Calculated properties

With DFT (PBE), we obtain for wurtzite GaN in P63mc an average electronic part of the relative permittivity of 5.637, a polarization-averaged long-wavelength refractive index of 2.374 and an optical birefringence (extraordinary minus ordinary) of 0.038. In the lab, it shows an electronic permittivity of 5.35 and a refractive index of 2.35 (wurtzite, at 1000 nm).
Calculations on trigonal MgCdZnTe3 in No. 156 with DFT (PBE) (remark: doubtful) yield an average electronic part of the relative permittivity of 7.671 and a polarization-averaged long-wavelength refractive index of 2.770.
Calculations on 3C-SiC in No. 216 (pressure: 10 GPa) with PW91 yield an average electronic part of the relative permittivity of 6.850, a polarization-averaged long-wavelength refractive index of 2.617 and an optical birefringence (extraordinary minus ordinary) of 0.000. In experiments on SiC (3C, F-43m) at ambient pressure, the electronic permittivity is 6.52 (index squared extrapolated to zero photon energy, refractive index extrapolation) and the refractive index is 2.64 (at 620 nm, 293 K). In experiments on SiC (6-layer polytype, P63mc) at ambient pressure, the size of the birefringence is 0.043 (at 589 nm, Thibault's sodium-light value).
With DFT (PBEsol), we obtain for cubic SrTiO3 in No. 221 an average electronic part of the relative permittivity of 6.357. Measurements on it find an electronic permittivity of 6.1 (refractive index squared).
With DFT (PBEsol), we obtain for InAlPAs in Pmm2 (+1% uniaxial strain along [001], other dimensions held) (remark: doubtful) an average electronic part of the relative permittivity of 10.76 and a polarization-averaged long-wavelength refractive index of 3.281.
With DFT-LDA, we obtain for Cs2BrI in P4/mmm (-1.5% biaxial strain in the (001) plane, other dimensions held) an average electronic part of the relative permittivity of 3.237.
Calculations on trigonal CdZn3S2Se2 in No. 156 ((0001) plane strained biaxially by -1.2%) with DFT (PBE) (remark: doubtful) yield an average electronic part of the relative permittivity of 6.977 and a polarization-averaged long-wavelength refractive index of 2.642.
Calculations on trigonal InAlN2 in No. 156 with DFT-LDA (remark: doubtful) yield an average electronic part of the relative permittivity of 6.454 and a polarization-averaged long-wavelength refractive index of 2.540.